First-principles data

N6NbRu2Zr3 [#156] was studied in MACE-MPA-0 (machine-learned potential), where its volume equals 11.3 Å³/atom. Within PET-MAD-S 1.6 (machine-learned potential), AlAs4B3 [#160] (10 GPa) is found to have a volume of 14.6 Å³/atom. AlGaRu [#47] was studied in GGA-PBEsol, where its volume equals 16.5 Å³/atom. Within GGA-PBEsol, Ge2MoNbSi2 [#38] is found to have a volume of 14.6 Å³/atom. MgBe5S2Te4 [P3m1] (+3% uniaxial strain along [0001]) was studied in r²SCAN, where its volume equals 21.8 Å³/atom. Within HSE, FInO3Pb2 [#129] is found to have a volume of 16.2 Å³/atom. Within GGA-PBEsol, MgScZr [#156] is found to have a volume of 22.8 Å³/atom. AlPd5 [#12] was studied in r²SCAN-L, where its volume equals 14.9 Å³/atom. Within r²SCAN, Al2Pd [#225] is found to have a volume of 17.1 Å³/atom. AsCsGaH [#156] was studied in PET-OMat-S (machine-learned potential), where its volume equals 25.7 Å³/atom. CaInLiSc [#216] was studied in HSE12s+SOC, where its volume equals 24.9 Å³/atom. HfNb4Ta3 [#123] was studied in r²SCAN-L, where its volume equals 18.6 Å³/atom. Within HSE, wurtz-stannite AgCd2GaS4 is found to have a volume of 23.7 Å³/atom. Experiment gives AgCd2GaS4 (Pmn21) a volume of 23.30 Å³/atom (293 K, diffraction). OS2Y2 [#36] was studied in HSE06+D3(BJ), where its volume equals 18.7 Å³/atom. Experiment gives OS2Y2 (P21/c) a volume of 19.20 Å³/atom (293 K, diffraction). Within GGA-PBEsol, Ag2GeHgSTe3 [#8] is found to have a volume of 28.6 Å³/atom. Within revPBE0, stannite CdCu2SnTe4 (-1.6% [001] uniaxial strain) is found to have a volume of 31.0 Å³/atom.